Calculated properties

| Crystal | Space group | System | Theory | Volume [Å³ per atom] | experimental value |
|---|---|---|---|---|---|
| La4Th | #166 | - | r2SCAN | 36 | - |
| Mg2PtAl | #216 | - | PBEsol | 16 | - |
| LiSrP | P4/nmm | - | r2SCAN | 22 | - |
| Li2PdAg2 | R-3m | - | r2SCAN | 15 | - |
| Hg5SbTe4 | #119 | - | r2SCAN+rVV10 | 34 | - |
| Rh2BeP2 | #137 | - | r2SCAN | 15 | - |
| KMnTe2 | I-4m2 | - | r2SCAN+rVV10 | 33 | - |
| disilver oxalate (AgCO2) | #14 | - | r2SCAN+rVV10 | 12 | volume = 12.44 Å³/atom (300 K, diffraction) |
| MnFe2IrSi2 | P-3m1 | - | PBE | 12 | - |
| Sr2(S2O7)(SO4) | #1 | - | r2SCAN+rVV10 | 14 | - |
| Rb4Ag3Sn14Sb6 | Pm-3 | no spin | r2SCAN+rVV10 | 34 | - |
| TiMoS5 | #31 | - | rev-vdW-DF2 | 19 | - |
| Ca2MgWO6 | R3 | - | PBEsol | 12 | Ca2MgWO6 (P21/c): volume = 11.60 Å³/atom (293 K, diffraction) |
| lutetium oxysulphide (Lu2O2S) | #164 | - | r2SCAN | 15 | - |
| CaCdGe2N4 | #82 | - | HSE06 | 13 | - |
| LiThRuSn | #216 | - | r2SCAN | 20 | - |
| BiTe2 | #164 | - | PBEsol | 32 | - |
| LiY3SiSe6S | P63 | - | r2SCAN | 23 | - |
| HfWB2 | Amm2 | - | r2SCAN | 11 | - |
| TlTe2 | #139 | - | r2SCAN+rVV10 | 36 | - |
| WSb2O6 | #4 | - | r2SCAN | 14 | WSb2O6 (P-1): volume = 14.04 Å³/atom (295 K, diffraction) |
| Sn2SCl2 | #62 | - | r2SCAN | 28 | - |
| NiAs-type RhBi | #194 | - | r2SCAN | 21 | volume = 20.55 Å³/atom (diffraction) |
| GeAsSe | #164 | - | r2SCAN+rVV10 | 23 | GeAsSe (Pnna): volume = 24.94 Å³/atom (diffraction) |